Computed values

Compound	Symmetry	System	expt.	Theory	Volume [Å³ per atom]
Sn3S5Se	P3m1	-	-	r2SCAN+D3(BJ)	23.5
wolframite-type WZnO4	-	biaxially strained by -0.5% in the (001) plane	unstrained WZnO4 (P2/c): volume = 11.07 Å³/atom (293 K, diffraction)	MACE-MPA-0 (machine-learned potential)	11.5
cristobalite-type BAsO4	I-4	-1.5% biaxial strain in the (110) plane	unstrained BAsO4 (I-4): volume = 11.26 Å³/atom (diffraction)	PET-OMat-S (machine-learned potential)	11.8
ordered K0.5Li0.5O	P63/mmc, hexagonal	-	-	GGA-PBEsol	13.2
AlBNP	P-6m2, hexagonal	biaxially strained by +0.75% in the (0001) plane	-	PET-OMat-S+D3(BJ) (machine-learned potential)	14.5
Y2CdZrO6	P21/c	+1.5% uniaxial strain along [100]	-	GGA-PBE	14.2
Zn2CuO3	P3m1, trigonal	ordered P3m1 structure with 33% unlike-atom pairs	-	GGA-PBE	12.2
Mo5Ti3N8	Pmm2, orthorhombic	uniaxial strain ∥ [001]: +3%	-	r²SCAN	10.0
CoSrSO2	P4/mmm, tetragonal	-	-	DFT-LDA	13.3
SrMn2As2	P-3m1	-0.8% biaxial strain in the (0001) plane	-	SevenNet-l3i5 (machine-learned potential)	20.9
Zr2N2O	P21/m, monoclinic	biaxially strained by -3% in the (001) plane	-	GGA-PBE	12.5
K2SbNbO6	Pmm2, orthorhombic	-	-	MACE-MPA-0 (machine-learned potential)	13.2
ZrTi2N3	P-3m1	P-3m1 order with 17% unlike pairs	-	vdW-DF-cx	10.3
ordered W0.125Mo0.875N	P-6m2, hexagonal	-	-	r²SCAN	10.0
NiCo3Ge4	R3, rhombohedral	-	-	GGA-PBE	12.6
SnGaY	P-62m, hexagonal	-	-	GGA-PBE	23.7